| crystal | symmetry | system | functional | result | experimental value |
|---|---|---|---|---|---|
| half-Heusler PtTiGe | F4̄3m | - | DFT (r2SCAN) | volume per atom 17.5 A^3/atom | - |
| La₂CuN₃ (lanthanum copper nitride) | Immm | +2.4% biaxial strain in the (100) plane, other dimensions held | hybrid DFT (HSE06) | calculated Eg 0.00 eV | - |
| CaSrB₄C₄ | P4/nbm | - | PET-OMAD-S (machine-learned potential) | volume per atom 11.0 A^3/atom | - |
| Au-Ni compound Au₇Ni₂ | P3̄1m | -0.5% uniaxial strain along [1-100] | DFT (r2SCAN) | density of states within about 0.2 eV of the Fermi energy 0.588 states/eV per atom; E_strained − E_unstrained 0.109 meV atom⁻¹; longitudinal stress in uniaxial tension (+) or compression (−) -0.398 GPa | - |
| SrCu4Ge3 | P4/mmm | - | MACE-MPA-0 (machine-learned potential) | volume per atom 17.7 A^3/atom | - |
| Mg₆Cd₂S₅Te₃ | P3m1 | - | DFT-PBEsol | effective mass of electrons 0.21 m_e | - |
| red copper oxide | Fd3̄m | - | DFT-PBEsol | volume per atom 24.2 A^3/atom | Cu2O (Pn-3m): volume 12.96 Å³/atom (diffraction) |
| Au₅NiAs (gold nickel arsenide) | P4/mmm | - | DFT (r2SCAN) | formation energy 0.18 eV/atom | - |